Simulation summary

GaAs in P63/mmc; DFT-PBE; electronic density of states at the Fermi level N(EF): 0.407 states/eV per atom; Fermi velocity averaged over the Fermi surface: 8.346 10⁵ m/s
orthorhombic bismuth niobium selenide (BiNbSe₄) in Cmmm; DFT-r2SCAN; electronic density of states at the Fermi level N(EF): 0.202 states/eV per atom
CdCo3O4 in Pm; DFT-PBE (remark: not the ground state); electronic density of states at the Fermi level N(EF): 0.188 states/eV per atom; spin polarization P close to the Fermi level: -87.36 %; maximum local spin moment: 2.365 μB
L12 InPt₃ in Pm3̄m; DFT-PBE; electronic density of states at the Fermi level N(EF): 0.844 states/eV per atom; Fermi velocity averaged over the Fermi surface: 3.754 10⁵ m/s
trigonal vanadium tungsten antimonide (VWSb₂) in P3̄m1; DFT-r2SCAN; electronic density of states at the Fermi level N(EF): 1.115 states/eV per atom; Fermi velocity averaged over the Fermi surface: 2.355 10⁵ m/s; spin polarization P close to the Fermi level: -13.19 %; maximum local spin moment: 1.904 μB
trigonal B₂NSb in P3m1, lattice fixed to that of B₂NAs; DFT-PBE; electronic density of states at the Fermi level N(EF): 0.254 states/eV per atom
orthorhombic palladium nickel silicide (PdNiSi₂) in Pmc2₁; DFT-PBE (remark: doubtful: the k-mesh, or the interpolation on it, may be too coarse); electronic density of states at the Fermi level N(EF): 0.317 states/eV per atom
GdB6 in Pm-3m; DFT-PBE; electronic density of states at the Fermi level N(EF): 0.235 states/eV per atom; spin polarization P close to the Fermi level: -62.14 %; Voigt–Reuss–Hill shear modulus: 95.34 GPa; polycrystalline Young's modulus (Hill): 240.6 GPa; C11: 463.5 GPa; C12: 20.58 GPa [measured: Young's modulus 209 GPa (polycrystal, 96.7% dense), C11 467 GPa (single crystal, 200 K, ultrasonic), C12 51 GPa (single crystal, 200 K, ultrasonic)]
tetragonal ZrCs₂F₄Br₂ in P4/mmm, uniaxially strained by +2% along [001]; DFT (LDA) (remark: doubtful); electronic density of states at the Fermi level N(EF): 0.411 states/eV per atom
tetragonal CdGeS₂ in I4/mcm, uniaxially strained by +2.25% along [001]; PBE+D3(BJ); electronic density of states at the Fermi level N(EF): 0.375 states/eV per atom; E(ε) − E(0): 3.951 meV per atom; tension-positive uniaxial stress: 2.236 GPa
cubic gallium aluminum carbide (GaAlC) in F4̄3m; DFT-PBE; electronic density of states at the Fermi level N(EF): 0.300 states/eV per atom; Fermi velocity averaged over the Fermi surface: 10.17 10⁵ m/s
cubic tungsten monocarbide; DFT-r2SCAN; electronic density of states at the Fermi level N(EF): 0.571 states/eV per atom
orthorhombic V-Ni-Cu compound VNiCu in Imm2, uniaxially strained by -3% along [001]; DFT-PBEsol (remark: doubtful: the k-mesh, or the interpolation on it, may be too coarse); electronic density of states at the Fermi level N(EF): 0.690 states/eV per atom
AuAgHg2 in Pmm2, -1.5% biaxial strain in the (001) plane; DFT-r2SCAN; electronic density of states at the Fermi level N(EF): 0.312 states/eV per atom
orthorhombic Pt-Fe compound PtFe₅ in Cmmm; DFT-PBE; electronic density of states at the Fermi level N(EF): 0.622 states/eV per atom; spin polarization P close to the Fermi level: -49.82 %; maximum local spin moment: 2.731 μB
trigonal Zr₂HfCN₂ in P3m1, external pressure of 6 GPa; DFT-PBE; electronic density of states at the Fermi level N(EF): 0.308 states/eV per atom
cubic ruthenium silicide (RuSi₂) in Fm3̄m; revPBE; electronic density of states at the Fermi level N(EF): 0.935 states/eV per atom
Li2In3Sn2Pb in Pmmm, +1.5% biaxial strain in the (001) plane; DFT-PBE; electronic density of states at the Fermi level N(EF): 0.443 states/eV per atom; direction-averaged in-plane stress σip (positive for tension): 0.140 GPa
orthorhombic Ni-Ag-Cu-Ga compound Ni₂Ag₃Cu₂Ga in Pmmm; SCAN; electronic density of states at the Fermi level N(EF): 0.282 states/eV per atom
rhombohedral In₂PN in R3m; DFT-PBE; electronic density of states at the Fermi level N(EF): 0.141 states/eV per atom
BaReO3 in P63/mmc; DFT-PBEsol; electronic density of states at the Fermi level N(EF): 0.165 states/eV per atom
trigonal AISe (AgInSe₂) in P3m1; DFT (LDA); electronic density of states at the Fermi level N(EF): 0.210 states/eV per atom
Pt4C in Pm-3m; DFT-r2SCAN; electronic density of states at the Fermi level N(EF): 0.939 states/eV per atom
hexagonal lanthanum silver oxide (LaAgO₂) in P6̄m2; DFT-PBEsol; electronic density of states at the Fermi level N(EF): 0.064 states/eV per atom
hexagonal Lu-Au-Sn compound LuAuSn in P6₃mc, external pressure of 4.5 GPa; WC; electronic density of states at the Fermi level N(EF): 0.146 states/eV per atom
tetragonal Y₆AlC₂Pb in P4/mmm, (001) biaxial strain, ε∥ = -3%, ε⊥ = 0; WC; electronic density of states at the Fermi level N(EF): 0.302 states/eV per atom; E(ε) − E(0): 31.75 meV per atom; direction-averaged in-plane stress σip (positive for tension): -7.842 GPa
hexagonal TaMoS₂Se₂ in P6̄m2; DFT-r2SCAN; electronic density of states at the Fermi level N(EF): 0.429 states/eV per atom
Ir2TlSi2 in P-3m1; TPSS; electronic density of states at the Fermi level N(EF): 0.265 states/eV per atom
TaMoC2 in P-6m2, at 3 GPa; DFT-PBE; electronic density of states at the Fermi level N(EF): 0.366 states/eV per atom; Fermi velocity averaged over the Fermi surface: 4.741 10⁵ m/s
tetragonal BiPb₂PO₆ in P4/mmm, lattice fixed to that of Pb₂BiVO₆; DFT-PBE; electronic density of states at the Fermi level N(EF): 0.167 states/eV per atom
InBSbAs in R3m; DFT-PBE; electronic density of states at the Fermi level N(EF): 0.371 states/eV per atom; C11: 127.4 GPa; C12: 63.25 GPa; C13: 17.92 GPa; C33: 51.42 GPa; C44: -5.58 GPa
L11 NiCu in R-3m, at 2 GPa; rev-vdW-DF2; electronic density of states at the Fermi level N(EF): 0.752 states/eV per atom; Fermi velocity averaged over the Fermi surface: 3.987 10⁵ m/s